Mg1 N2 Zn2 (P-3m1, #164) by AFQMC on cohesion (with the RPA's size correction) => cohesive energy by AFQMC 3.16 eV per atom, share of the cohesive energy that comes from correlation 58 %
Pb2 S4 Sc1 Tl1 (Cmmm, #65) by r2SCAN+rVV10 => magnetic moment 0.00 μB per atom
Ba1 C4 Cd1 Cu2 N4 (P4/mmm, #123) by r2SCAN => formation energy -0.04 eV per atom
As1 Te1 U1 (I4/mmm, #139) by r2SCAN+rVV10 => volume 25.4 Å³ per atom; vs expt.: volume = 24.74 Å³/atom (diffraction)
Ac1 Mg1 Tl1 (P6_3mc, #186) by PBE => magnetic moment 0.00 μB per atom
F6 Fe1 Gd1 (R-3, #148) by r2SCAN+U => calculated least direct gap 4.44 eV
Be1 Cs2 Te2 (Ibam, #72) by HSE06 => calculated band gap 3.25 eV
Al2 Fe1 Zr6 (P-62m, #189) by r2SCAN => magnetic moment 0.00 μB per atom